First-principles data

[MACE-MPA-0 (machine-learned potential)] intermetallic MnFe₂Co₄Ni₅ [Pmmm]: cell volume per atom = 11.3 A^3/atom
[DFT (PBEsol)] cobalt tin selenide (Co₃Sn₂Se₂) [R3̄m]: cell volume per atom = 16.0 A^3/atom
[DFT (PBEsol)] scandium manganese cobalt telluride (Sc₁₂MnCoTe₄) [P6̄2m], under 8 GPa: cell volume per atom = 19.2 A^3/atom
[DFT (r2SCAN)] potassium silver iodide (K₂AgI₃) [P3̄m1]: cell volume per atom = 38.2 A^3/atom; vs expt.: K2AgI3 (Pnma): volume 38.52 Å³/atom (diffraction)
[EAM (force field)] D0a TaNi₃: cell volume per atom = 11.9 A^3/atom; vs expt.: volume 12.34 Å³/atom (diffraction)
[MACE-MPA-0 (machine-learned potential)] h-MgO [P63/mmc]: cell volume per atom = 11.2 A^3/atom; vs expt.: MgO (Fm-3m): volume 9.35 Å³/atom (300 K, diffraction)
[DFT (PBE)] VN [P63mc]: cell volume per atom = 10.7 A^3/atom; vs expt.: VN (Fm-3m): volume 8.79 Å³/atom (diffraction)
[DFT (PBEsol)] Pu2C3-type Y₂C₃: cell volume per atom = 13.5 A^3/atom
[SevenNet-0 (machine-learned potential)] cubic NbC: cell volume per atom = 11.4 A^3/atom; vs expt.: volume 11.16 Å³/atom (diffraction)
[PET-OMat-S (machine-learned potential)] luzonite-type In₀.₂₅Ga₀.₇₅N: cell volume per atom = 12.8 A^3/atom
[PET-MAD-S 1.6 (machine-learned potential)] InGa₂P₂As [P3m1], under 4 GPa: cell volume per atom = 21.7 A^3/atom
[DFT (PBEsol)] barium zirconium tin oxide (Ba₃ZrSn₂O₉) [P4/mmm]: cell volume per atom = 14.3 A^3/atom
[MACE-MPA-0 (machine-learned potential)] SnGe₂SiO₈ [Imm2]: cell volume per atom = 10.0 A^3/atom
[DFT (LDA)] cesium cerium oxide (CsCeO₂) [P4/mmm]: cell volume per atom = 21.2 A^3/atom
[DFT (PBE)] gallium aluminum phosphide (Ga₂AlP₃) [P3m1], uniaxial strain ε = -1.2% along [11̄00]: cell volume per atom = 21.0 A^3/atom
[MACE-MPA-0 (machine-learned potential)] strontium aluminum niobium oxide (SrAl₂NbO₆) [P4/mmm]: cell volume per atom = 10.2 A^3/atom
[DFT (PBEsol)] titanium palladium silicide (TiPdSi₂) [P2₁/m], under 3 GPa: cell volume per atom = 14.4 A^3/atom
[DFT (r2SCAN)] GeSb2Se2Te2 [I-4m2], at 1 GPa: cell volume per atom = 27.9 A^3/atom
[DFT (PBE)] NbMoGe₂Si₂ [Pm], biaxial ε∥ = +0.75%, (001) plane: cell volume per atom = 15.9 A^3/atom
[PET-OMAD-S (machine-learned potential)] yttrium scandium aluminum nitride (YScAlN₃) [Cm]: cell volume per atom = 11.2 A^3/atom
[DFT (PBEsol)] lithium osmium oxide (LiOsO₃) [R3̄c], biaxial ε∥ = -1.5%, (0001) plane: cell volume per atom = 9.6 A^3/atom
[PET-OMat-S (machine-learned potential)] ScHfFe4 [F-43m]: cell volume per atom = 14.1 A^3/atom
[DFT (LDA)] ε-InSe: cell volume per atom = 27.7 A^3/atom
[DFT (PBEsol)] ordered Sn₀.₅Ge₀.₅C₂ [P3m1]: cell volume per atom = 11.4 A^3/atom
[PET-OMat-S (machine-learned potential)] half-Heusler ErNiSb, biaxial ε∥ = -2.25%, (001) plane: cell volume per atom = 20.2 A^3/atom; vs expt.: unstrained ErNiSb (F-43m): volume 20.55 Å³/atom (diffraction)
[PET-OMat-S+D3(BJ) (machine-learned potential)] KH₂PO₃S [Cm], biaxial ε∥ = +1%, (100) plane: cell volume per atom = 14.3 A^3/atom; vs expt.: unstrained KH2PO3S (Cm): volume 14.40 Å³/atom (293 K, diffraction)
[BLYP] Ga₃PAsSb [Imm2]: cell volume per atom = 26.3 A^3/atom
[DFT (PBEsol)] In2Te5 [I4/m]: cell volume per atom = 33.2 A^3/atom; vs expt.: In2Te5 (C2/c): volume 35.19 Å³/atom (diffraction)
[MACE-MPA-0 (machine-learned potential)] calcium zirconium palladium silicide (CaZrPd₆Si₄) [P6/mmm]: cell volume per atom = 16.7 A^3/atom
[r2SCAN+D3(BJ)] Cu₂SeI₂ [Pmmm]: cell volume per atom = 30.4 A^3/atom
[DFT (LDA)] ordered Al₀.₅Ga₀.₅As [P1]: cell volume per atom = 22.3 A^3/atom
[DFT (PBE)] CdSiO3 [Pmn21], at 2 GPa: cell volume per atom = 12.7 A^3/atom; vs expt.: CdSiO3 (P21/c) at ambient pressure: volume 12.62 Å³/atom (293 K, diffraction)